Experiment gives ZrC (Fm-3m) a shear modulus of 166 GPa (isotropic average), a Young's modulus of 406.7 GPa (cubic, ceramic, ASTM E1876 dynamic Young's modulus measurement), a C12 of 100 GPa (roughly, at room temperature, from phonon dispersion curves) and a C44 of 159.3 GPa (single crystal, 298 K, carbon-deficient, ZrC0.89 to ZrC0.94). When rock-salt zirconium monocarbide (Fm3̄m) is calculated with DFT-LDA, the density of electronic states g(E) within roughly 0.2 eV on either side of the Fermi level is 0.152 states/eV per atom, the mean carrier speed at the Fermi energy is 5.611 10⁵ m/s, the shear modulus (VRH average) is 176.5 GPa, the modulus of elasticity (Hill average) is 427.6 GPa, the elastic tensor component C12 is 109.5 GPa and the elastic tensor component C44 is 159.0 GPa. In the lab, LaAlO3 (R-3c) shows a volume of 11.05 Å³/atom (diffraction). We ran r2SCAN+rVV10 on rhombohedral LaAlO3 (R-3c) and found that its volume per atom is 10.8 Å^3/atom. When rhombohedral Ga₈P₃NAs₄ (R3m) is calculated with revPBE, the ΔHf is -0.29 eV atom⁻¹. When WSnS4 (P-3m1) is calculated with optB86b-vdW, the volume per atom is 20.1 Å^3/atom. When trigonal MgHg₃Zn₂O₆ (P3m1) is calculated with rVV10, the ΔHf is -1.09 eV atom⁻¹. We ran AM05 on cubic ordered Sn₀.₁₂₅Si₀.₈₇₅ (P4̄3m) (+0.5% (001) biaxial strain) and found that its volume per atom is 21.8 Å^3/atom. We ran DFT (PBEsol) on tetragonal ordered Si₁.₅Ge₀.₅C (I4̄m2) (uniaxially strained by +0.8% along [110]) and found that its volume per atom is 13.2 Å^3/atom. We ran DFT (PBEsol) on monoclinic TaNbO₅ (Pm) (+2% (001) biaxial strain, out-of-plane dimension fixed) (remark: doubtful) and found that its hole effective mass mh* harmonically averaged over directions is 2.217 m_0. When ScInN2 (P4/mmm) (at 3 GPa) is calculated with DFT (PBEsol), the volume per atom is 11.7 Å^3/atom. When TaSiC2 (P3m1) is calculated with PET-MAD-S 1.6 (machine-learned potential), the lowest zone-center optical phonon frequency (negative if imaginary) is 83.60 cm⁻¹. We ran rev-vdW-DF2 on WMoSTe3 (P3m1) and found that its theoretical electronic band gap is 0.23 eV. We ran MACE-MPA-0 (machine-learned potential) on tetragonal ordered Nb₀.₂₅Ta₀.₇₅O₂ (P4/mmm) (remark: without LO-TO splitting) and found that its top zone-centre optical mode is 577 cm⁻¹.